Simulation summary

At the PBEsol level, Ge6SeTe5 (Cm) shows a Voigt–Reuss–Hill shear modulus of 32.73 GPa, an aggregate Young's modulus Y (VRH) of 79.14 GPa, a νH of 0.209, a polycrystalline longitudinal elastic wave velocity vl of 3.762 km s⁻¹ and an aggregate shear-wave velocity VS of 2.282 km s⁻¹.
At the PET-OMAD-S (machine-learned potential) level, NbTi4N5 (R-3m) shows a Voigt–Reuss–Hill shear modulus of 155.7 GPa, an aggregate Young's modulus Y (VRH) of 393.9 GPa, a c11 of 475.3 GPa, a c12 of 155.9 GPa, a c13 of 206.3 GPa and a c33 of 428.6 GPa.
At the CHGNet 0.3.0 (machine-learned potential) level, La2FeTiO6 (P4/mmm) shows a Voigt–Reuss–Hill shear modulus of 58.50 GPa, an aggregate Young's modulus Y (VRH) of 156.9 GPa, a c11 of 240.0 GPa, a c12 of 144.1 GPa, a c13 of 110.5 GPa and a c33 of 268.5 GPa.
At the PBE+D3(BJ) level, MoSTe (P6_3mc) shows a Voigt–Reuss–Hill shear modulus of 45.14 GPa, an aggregate Young's modulus Y (VRH) of 107.9 GPa, a c11 of 180.6 GPa, a c12 of 38.97 GPa and a c13 of 15.52 GPa.
According to LDA, Ge3C (P-4m2) has a Voigt–Reuss–Hill shear modulus of 68.01 GPa, an aggregate Young's modulus Y (VRH) of 166.8 GPa, a c11 of 184.2 GPa, a c12 of 51.96 GPa, a c13 of 63.26 GPa and a c33 of 188.3 GPa.
At the EAM (force field) level, Mo2Ag2Cu (I4mm) (remark: doubtful: it relaxed to a cell whose proportions differ from the given one's by over 8%) shows a Voigt–Reuss–Hill shear modulus of 36.57 GPa, an aggregate Young's modulus Y (VRH) of 99.76 GPa, a c11 of 192.1 GPa, a c12 of 72.87 GPa, a c13 of 107.7 GPa and a c33 of 140.9 GPa.
At the MACE-MPA-0 (machine-learned potential) level, lutetium digermanate (Fd-3m) (lattice parameters set to Lu2Zr2O7 values) shows a Voigt–Reuss–Hill shear modulus of 57.23 GPa, an aggregate Young's modulus Y (VRH) of 138.5 GPa, a c11 of 213.0 GPa, a c12 of 12.87 GPa, a c44 of 38.66 GPa and a νH of 0.210.
At the PET-MAD-S 1.6 (machine-learned potential) level, cubic gallium(III) antimonide shows a Voigt–Reuss–Hill shear modulus of 28.73 GPa, an aggregate Young's modulus Y (VRH) of 72.00 GPa, a c11 of 74.47 GPa, a c12 of 35.66 GPa, a c44 of 37.38 GPa and a νH of 0.253. In experiments on GaSb (F-43m), the shear modulus is 34.2 GPa (isotropic average of measured elastic constants), the Young's modulus is 76 GPa (cubic, 298 K), the C11 is 88.34 GPa (single crystal, 300 K), the C12 is 40.4 GPa (single crystal, 298 K, adiabatic), the C44 is 43.22 GPa (single crystal, 300 K) and the Poisson's ratio is 0.3 (sphalerite).
According to MACE-MPA-0 (machine-learned potential), Ca3Ag3PAs2 (P-6) has a Voigt–Reuss–Hill shear modulus of 36.38 GPa, an aggregate Young's modulus Y (VRH) of 91.32 GPa, a c11 of 110.5 GPa, a c12 of 36.83 GPa, a c13 of 38.98 GPa and a c33 of 108.8 GPa.
According to PET-MAD-S 1.6+D3(BJ) (machine-learned potential), SiMoN2F4 (Amm2) has a Voigt–Reuss–Hill shear modulus of 11.19 GPa, an aggregate Young's modulus Y (VRH) of 29.21 GPa and a νH of 0.304.
According to PW91, gallium mononitride (P6_3/mmc) has a Voigt–Reuss–Hill shear modulus of 65.26 GPa, an aggregate Young's modulus Y (VRH) of 177.9 GPa, an energy relative to wurtzite of 546.7 meV atom⁻¹ and a νH of 0.363. In experiments on GaN (P63mc), the Young's modulus is 290 GPa and the Poisson's ratio is 0.18 (single crystal, 298 K). In experiments on GaN (wurtzite, P63mc), the shear modulus is 121 GPa (single crystal, indentation).
At the PBE level, alpha-quartz silicon(IV) oxide (P3_221) shows a Voigt–Reuss–Hill shear modulus of 42.46 GPa, an aggregate Young's modulus Y (VRH) of 95.54 GPa, a c11 of 86.33 GPa, a c12 of 14.33 GPa and a c13 of 19.32 GPa. Measurements on it find a shear modulus of 44.1 GPa (single crystal, Hill average of measured single-crystal constants), a Young's modulus of 76 GPa (quartz, single crystal, whisker, along whisker axis), a C11 of 86.7 GPa (quartz, single crystal, 293 K), a C12 of 7.04 GPa (quartz, single crystal) and a C13 of 11.91 GPa (quartz, single crystal, constant electric field).
According to SevenNet-l3i5 (machine-learned potential), niobium digermanide (I4/mmm) has a Voigt–Reuss–Hill shear modulus of 80.97 GPa, an aggregate Young's modulus Y (VRH) of 202.0 GPa, a c11 of 231.8 GPa, a c12 of 108.1 GPa, a c13 of 64.90 GPa and a c33 of 260.4 GPa.
At the EAM (force field) level, TiCu (R-3m) (remark: doubtful: it relaxed to a cell whose proportions differ from the given one's by over 8%) shows a Voigt–Reuss–Hill shear modulus of 29.02 GPa, an aggregate Young's modulus Y (VRH) of 78.65 GPa, a c11 of 159.9 GPa, a c12 of 71.05 GPa, a c13 of 51.79 GPa and a c33 of 147.4 GPa. When TiCu (amorphous) is measured, the Young's modulus is 96.7 GPa (293 K).
At the CHGNet 0.3.0 (machine-learned potential) level, Ti3GeS4O (P-6m2) shows a Voigt–Reuss–Hill shear modulus of 22.30 GPa, an aggregate Young's modulus Y (VRH) of 61.00 GPa, a c11 of 107.7 GPa, a c12 of 90.44 GPa, a c13 of 22.80 GPa and a c33 of 204.7 GPa.
At the PET-OMAD-S (machine-learned potential) level, LuCu2Li (Fm-3m) shows a Voigt–Reuss–Hill shear modulus of 5.81 GPa, an aggregate Young's modulus Y (VRH) of 16.94 GPa, a c11 of 73.72 GPa, a c12 of 64.84 GPa, a c44 of 6.95 GPa and a νH of 0.458.
At the rigid-ion Morse (force field) level, cubic strontium zirconium oxide (Pm-3m) (pressure: 4.5 GPa) shows a Voigt–Reuss–Hill shear modulus of 106.9 GPa, an aggregate Young's modulus Y (VRH) of 273.3 GPa, a c11 of 451.7 GPa, a c12 of 81.90 GPa, a c44 of 72.88 GPa and a νH of 0.278. Experimentally, SrZrO3 (Pnma) at ambient pressure has a Poisson's ratio of 0.25. Experimentally, SrZrO3 (perovskite, Pnma) at ambient pressure has a Young's modulus of 170 GPa.
At the r2SCAN level, NaMgP (P4/nmm) shows a Voigt–Reuss–Hill shear modulus of 24.96 GPa, an aggregate Young's modulus Y (VRH) of 62.19 GPa, a c11 of 93.47 GPa, a c12 of 4.88 GPa and a c13 of 23.42 GPa.
At the PBEsol level, sphalerite zinc telluride shows a Voigt–Reuss–Hill shear modulus of 23.56 GPa, an aggregate Young's modulus Y (VRH) of 61.12 GPa, a c11 of 71.06 GPa, a c12 of 39.77 GPa and a c44 of 31.00 GPa. In experiments on it, the shear modulus is 23.4 GPa, the Young's modulus is 61.1 GPa, the C11 is 71.3 GPa (300 K), the C12 is 40.78 GPa (cubic, single crystal, 298 K) and the C44 is 31.15 GPa (cubic, single crystal, 298 K, constant E).
At the MACE-MPA-0 (machine-learned potential) level, Mo12Pt2AgAl (P2/m) shows a Voigt–Reuss–Hill shear modulus of 76.86 GPa, an aggregate Young's modulus Y (VRH) of 210.4 GPa, a νH of 0.369, a polycrystalline longitudinal elastic wave velocity vl of 5.788 km s⁻¹, an aggregate shear-wave velocity VS of 2.638 km s⁻¹ and a Debye temperature (elastic) of 353.1 K.
At the SevenNet-0 (machine-learned potential) level, GeSn2N4 (Pm) shows a Voigt–Reuss–Hill shear modulus of 36.99 GPa, an aggregate Young's modulus Y (VRH) of 98.10 GPa, a νH of 0.326, a calculated Vickers hardness (empirical relation) of 5.586 GPa, a polycrystalline longitudinal elastic wave velocity vl of 5.093 km s⁻¹ and an aggregate shear-wave velocity VS of 2.588 km s⁻¹.
At the LDA level, zinc-blende cadmium(II) selenide shows a Voigt–Reuss–Hill shear modulus of 16.69 GPa, an aggregate Young's modulus Y (VRH) of 45.74 GPa, a c11 of 71.39 GPa, a c12 of 52.54 GPa and a c44 of 24.46 GPa. In experiments on CdSe (F-43m), the Young's modulus is 53 GPa (film, on GaSb (211)B substrate, nanoindentation). In experiments on CdSe (P63mc), the shear modulus is 15.29 GPa (polycrystal, 295 K, from pulse-echo speeds of sound).
At the r2SCAN level, PtAg2 (Fm-3m) (remark: doubtful: differences from other cells or methods may come from unequal k-meshes, smearings or other settings) shows a Voigt–Reuss–Hill shear modulus of 5.42 GPa, an aggregate Young's modulus Y (VRH) of 15.99 GPa, a c11 of 111.3 GPa, a c12 of 102.7 GPa and a c44 of 6.34 GPa.
According to PET-OMat-S (machine-learned potential), FeCo2Cu (P4/mmm) has a Voigt–Reuss–Hill shear modulus of 76.68 GPa, an aggregate Young's modulus Y (VRH) of 200.6 GPa, a c11 of 240.9 GPa, a c12 of 132.6 GPa, a c13 of 153.3 GPa and a c33 of 205.2 GPa.